First-principles data

formula & space group & system & functional & remark & highest optical phonon frequency at Γ [cm⁻¹] & experimental value \\
\hline
pyrophyllite dehydroxylate (Al2Si4O11) & - & +0.75% uniaxial deformation along [010] & SevenNet-l3i5+D3(BJ) (machine-learned potential) & without LO-TO splitting & 1100 & - \\
In2CoSc3 & P4/mmm & under biaxial strain of -2.4% in the (110) plane & PET-OMat-S (machine-learned potential) & without LO-TO splitting & 279 & - \\
WMnSr2O6 & I4/m & - & r2SCAN meta-GGA & not the ground state; without LO-TO splitting & 811 & WMnSr2O6 (P21/c): highest zone-centre phonon 830 cm⁻¹ (powder, Raman) \\
CaCu2SiS4 & I-42m & on the lattice of SrCu2SiS4 & GGA-PBEsol & without LO-TO splitting & 503 & - \\
Bi2SrBaO2Se3 & Cm & - & HSE06 hybrid DFT & without LO-TO splitting & 560 & - \\
In3NiAg & P3m1 & - & GGA-PBEsol & without LO-TO splitting & 206 & - \\
CdHgSe2 & Cm & +1.5% biaxial strain in the (001) plane, other dimensions held & PET-MAD-S 1.6+D3(BJ) (machine-learned potential) & without LO-TO splitting & 177 & - \\
AuMoTa2 & Fm-3m & - & GGA-PBEsol & without LO-TO splitting & 198 & - \\